{"formula": "Au5Zn4Al", "sg": "P4/mmm", "xc": "DFT (PBEsol)", "remark": "without LO-TO splitting", "highest phonon wavenumber at q = 0 (without LO–TO splitting) [cm^-1]": 252}
{"formula": "Hg3Se2Te", "sg": "Pmm2", "case": "Al_Hg (site 4 of 4), on 1 of 12 sublattice sites", "xc": "mBEEF", "remark": "doubtful", "substitution energy E_sub [eV]": -1.16}
{"formula": "ZrSn3Se8", "sg": "P2/m", "case": "two-dimensional structure, 1-layer", "xc": "HSE06+D3", "theoretical bandgap energy [eV]": 0.79}
{"formula": "Y2TaPt4Ge3", "sg": "C222", "case": "In_Ge (5-fold site), on 1 of 9 sublattice sites", "xc": "hybrid DFT (HSE06)", "D(E) averaged from about 0.4 eV below to about 0.4 eV above EF [states/eV per atom]": 0.432}
{"formula": "TaMoN", "sg": "P4/nmm", "case": "Se_N, on 1 of 8 sublattice sites", "xc": "DFT (r2SCAN)", "lattice parameter a [Å]": 3.131, "cell length c [Å]": 7.955, "avg. dopant–NN distance (6 neighbors) [Å]": 2.453, "per-atom volume change ΔV/V0 [%]": 5.410}
{"formula": "ZnTe", "case": "Be_Zn, on 1 of 16 sublattice sites", "xc": "DFT (PBEsol)", "substitution energy E_sub [eV]": 0.19}
{"formula": "HfNbO4", "sg": "P-421m", "case": "P_O (next to 2 Hf and 1 Nb), on 1 of 16 sublattice sites", "xc": "DFT (r2SCAN)", "remark": "doubtful", "substitution energy E_sub [eV]": 6.30}
{"formula": "AgIn", "sg": "P6/mmm", "case": "Au_Ag, on 1 of 18 sublattice sites", "xc": "r2SCAN+SOC", "D(E) averaged from about 0.4 eV below to about 0.4 eV above EF [states/eV per atom]": 0.341}
{"formula": "Ir3Pt", "sg": "I4/mmm", "case": "(100) surface, 7.7 Å film", "xc": "hybrid DFT (HSE06)", "remark": "doubtful: it includes the strain energy of another functional's geometry", "surface energy per unit area [J/m2]": 3.03}
{"formula": "Ba2Rh3PdSb4", "sg": "P-4m2", "case": "Sb_Rh^{0} (5-fold site), 30-site supercell", "xc": "hybrid DFT (HSE06)", "D(E) averaged from about 0.4 eV below to about 0.4 eV above EF [states/eV per atom]": 0.433}
{"formula": "Ce2O2S", "sg": "P-3m1", "case": "(11-20) facet, 3.9 Å thick", "xc": "MS0", "valence band maximum below the vacuum level [eV]": 2.17}
{"formula": "CaPtAl4", "sg": "Cmcm", "xc": "DFT (r2SCAN)", "lattice parameter a [Å]": 4.203, "b [Å]": 15.74, "cell length c [Å]": 6.789, "density [g/cm3]": 5.074, "mean nearest-neighbour distance [Å]": 2.635, "shortest interatomic contact [Å]": 2.438}
{"formula": "InAlAsSb", "sg": "Pmn21", "case": "neutral In vacancy, 32-atom cell", "xc": "HLE16", "remark": "doubtful: the moment doesn't fit the electron count, so bands are partly filled on this k-mesh", "total spin magnetic moment of the cell [μ_B]": 1.892, "largest single-site spin moment (m_max) [μ_B]": 0.395}
{"formula": "Sc2ZrZn", "sg": "P4/mmm", "case": "Zr_Zn^{0}, 32-site supercell, all Δμ = 0 relative to the elemental phases", "xc": "DFT (r2SCAN)", "formation energy [eV]": 2.45}
{"formula": "pyrochlore Y2V2O7", "case": "Mo_Y, on 1 of 8 sublattice sites", "xc": "DFT (r2SCAN)", "lattice parameter a [Å]": 9.949, "avg. dopant–NN distance (2 neighbors) [Å]": 2.033, "per-atom volume change ΔV/V0 [%]": -1.393}
{"formula": "PtPd4Ag2Au2", "sg": "Immm", "xc": "PET-OMAD-S (machine-learned potential)", "bulk modulus [GPa]": 173}
{"formula": "Ba2Ag4BiAs3", "sg": "P-4m2", "case": "V_Ag^{0} (site 1 of 3), 30-site supercell", "xc": "DFT (PBEsol)", "D(E) averaged from about 0.4 eV below to about 0.4 eV above EF [states/eV per atom]": 0.341}
{"formula": "LaHg2", "sg": "P6/mmm", "case": "(11-20) facet, 12.5 Å thick", "xc": "DFT (r2SCAN)", "mean nearest-neighbour distance [Å]": 3.071, "z_max − z_min of the slab's atomic positions [Å]": 10.53, "shortest interatomic contact [Å]": 2.851}
{"formula": "TaNbWAl9", "sg": "Fmm2", "xc": "rev-vdW-DF2", "D(E) averaged from about 0.4 eV below to about 0.4 eV above EF [states/eV per atom]": 0.321}
{"formula": "ScNiGa2", "sg": "Cmcm", "xc": "DFT (r2SCAN)", "D(E) averaged from about 0.4 eV below to about 0.4 eV above EF [states/eV per atom]": 0.385, "Voigt–Reuss–Hill shear modulus [GPa]": 69.26, "E_VRH [GPa]": 174.0, "Poisson's ratio from the Hill-averaged bulk and shear moduli": 0.256, "polycrystalline longitudinal sound velocity [km/s]": 5.661, "polycrystalline transverse sound velocity [km/s]": 3.240}
{"formula": "TaW2Mo8", "sg": "C2/m", "xc": "optPBE-vdW", "D(E) averaged from about 0.4 eV below to about 0.4 eV above EF [states/eV per atom]": 0.573}
{"formula": "KNaS", "sg": "Pnma", "case": "I_S, on 1 of 8 sublattice sites", "xc": "r2SCAN+rVV10", "substitution energy E_sub [eV]": 2.04}
{"formula": "Na2Fe2OSe2", "sg": "I4/mmm", "expt.": "ordered moment = 3 μB (powder, for Fe, 57Fe Mössbauer hyperfine field extrapolated to 0 K)", "xc": "DFT (r2SCAN)", "stiffness matrix element C13 [GPa]": 28.75, "stiffness matrix element C33 [GPa]": 83.75, "stiffness matrix element C44 [GPa]": 23.15, "largest single-site spin moment (m_max) [μ_B]": 3.431, "Poisson's ratio from the Hill-averaged bulk and shear moduli": 0.286, "polycrystalline longitudinal sound velocity [km/s]": 4.709}
{"formula": "Ir4Ni", "sg": "R-3m", "case": "Ag_Ni, on 1 of 7 sublattice sites", "xc": "DFT (r2SCAN)", "substitution energy E_sub [eV]": 1.04}